DFT results

Crystal  experiment  Method  Cell volume per atom [Å3/atom]
C15 ScCo<sub>2</sub>  volume 13.63 Å³/atom (diffraction)  HSEsol  14